{"formula": "In₂AlAs₃", "sg": "I4̄m2", "xc": "PET-MAD-S 1.6 (machine-learned potential)", "formation energy [eV per atom]": -0.45}
{"formula": "Co₂Ag₂SiGe₃", "sg": "Pm", "xc": "DFT (PBE)", "remark": "doubtful: it includes the strain energy of another functional's geometry", "formation energy [eV per atom]": -0.02}
{"formula": "CsRbSnI₆", "sg": "F4̄3m", "xc": "PET-OMAD-S (machine-learned potential)", "formation energy [eV per atom]": -1.05}
{"formula": "KYS₂", "sg": "R3̄m", "xc": "DFT (r2SCAN)", "formation energy [eV per atom]": -2.20}
{"formula": "Sn9Si7", "sg": "Cm", "xc": "DFT (PBEsol)", "formation energy [eV per atom]": 0.14}
{"formula": "InGa₂Sb₂Bi", "sg": "P3m1", "xc": "PET-OMAD-S (machine-learned potential)", "formation energy [eV per atom]": -0.04}
{"formula": "Ni₄GeSi₃", "sg": "Pm", "xc": "SevenNet-0 (machine-learned potential)", "formation energy [eV per atom]": -0.45}
{"formula": "wurtzite ZnTe", "sg": "P63mc", "xc": "PET-OMAD-S (machine-learned potential)", "formation energy [eV per atom]": -0.40, "experimental value": "ZnTe (F-43m): formation enthalpy = -119 kJ/mol (at 298 K)"}
{"formula": "GeO₂", "sg": "I4/mmm", "xc": "DFT-LDA", "formation energy [eV per atom]": -1.75, "experimental value": "GeO2 (phase not stated): formation enthalpy = -537.5 kJ/mol (298 K)"}
{"formula": "ScTaS₆", "sg": "Pm", "case": "2D form, 1-layer", "xc": "r2SCAN+D3(BJ)", "formation energy [eV per atom]": -1.15}
{"formula": "HfNiSi2", "sg": "Pmn21", "xc": "DFT (PBEsol)", "formation energy [eV per atom]": -0.66}
{"formula": "TaTi₃Si₄", "sg": "Pmmm", "xc": "DFT (PBEsol)", "formation energy [eV per atom]": -0.54}
{"formula": "SiGeO₄", "sg": "P6₃mc", "xc": "DFT (PBE)", "remark": "doubtful: it includes the strain energy of another functional's geometry", "formation energy [eV per atom]": -2.02}
{"formula": "TaMo2SnSe4S4", "sg": "P3m1", "xc": "DFT (r2SCAN)", "remark": "doubtful: it includes the strain energy of another functional's geometry", "formation energy [eV per atom]": -0.65}
{"formula": "Si₂CSn", "sg": "Pmn2₁", "xc": "PBE+D3(BJ)", "formation energy [eV per atom]": 0.35}
{"formula": "WCoB", "sg": "Pnma", "xc": "DFT (PBE)", "remark": "doubtful: it includes the strain energy of another functional's geometry", "formation energy [eV per atom]": -0.44}
{"formula": "CdMgZnO₃", "sg": "P1", "xc": "DFT (PBEsol)", "formation energy [eV per atom]": -1.69}
{"formula": "Si₆CGe₅", "sg": "Cm", "xc": "DFT (PBEsol)", "remark": "doubtful: it includes the strain energy of another functional's geometry", "formation energy [eV per atom]": 0.17}
{"formula": "TiSn₂SiO₈", "sg": "C2/m", "xc": "DFT (r2SCAN)", "remark": "doubtful: it includes the strain energy of another functional's geometry", "formation energy [eV per atom]": -2.44}
{"formula": "Zr2SnSiO8", "sg": "P-1", "xc": "MACE-MPA-0 (machine-learned potential)", "formation energy [eV per atom]": -2.78}
{"formula": "InGa₂N₃", "sg": "Cmc2₁", "xc": "PET-OMat-S (machine-learned potential)", "formation energy [eV per atom]": -0.32}
{"formula": "rock-salt YBi", "xc": "DFT (PBEsol)", "formation energy [eV per atom]": -0.96, "experimental value": "formation enthalpy = -44 kcal/mol (NaCl type)"}
{"formula": "Co₂ZrSi₂", "sg": "I4/mmm", "xc": "DFT (PBE)", "remark": "doubtful: it includes the strain energy of another functional's geometry", "formation energy [eV per atom]": -0.78}
{"formula": "CsRbPtCl₆", "sg": "F4̄3m", "xc": "DFT (PBE)", "formation energy [eV per atom]": -1.30}
{"formula": "Hf2TiWSi8", "sg": "C222", "xc": "SCAN", "remark": "doubtful: it includes the strain energy of another functional's geometry", "formation energy [eV per atom]": -0.38}
{"formula": "B1 PbSe", "xc": "PBE+SOC", "remark": "doubtful: it includes the strain energy of another functional's geometry", "formation energy [eV per atom]": -0.52, "experimental value": "formation enthalpy = -24.6 kcal/mol (clausthalite)"}
{"formula": "Pb₂SeTe", "sg": "Cm", "xc": "DFT (r2SCAN)", "formation energy [eV per atom]": -0.59}
{"formula": "A15 Ta₃Sn", "xc": "DFT (PBEsol)", "formation energy [eV per atom]": -0.08}
{"formula": "BiSbSeTe₂", "sg": "Cm", "xc": "DFT (PBEsol)", "formation energy [eV per atom]": -0.22}
{"formula": "SnGeSb2Te5", "sg": "Cm", "xc": "MACE-MPA-0 (machine-learned potential)", "formation energy [eV per atom]": -0.14}
{"formula": "GeBiSbTe4", "sg": "Pm", "xc": "rev-vdW-DF2", "formation energy [eV per atom]": -0.14}
{"formula": "GaAlNP", "sg": "P3m1", "xc": "DFT (PBEsol)", "formation energy [eV per atom]": -0.47}